{"compound": "mixed-valence perovskite CsAuI3", "method": "r2SCAN meta-GGA", "density ρ [g cm⁻³]": 5.508, "mean distance to the closest neighbouring atom [Å]": 2.965, "a-axis lattice constant [Å]": 8.362, "cell length c [Å]": 12.26, "first-shell ⟨d⟩ at the I site [Å]": 2.657, "measured": "a = 8.285, c = 12.085 Å (tetragonal distorted perovskite, single crystal, 298 K, single-crystal X-ray diffraction)"}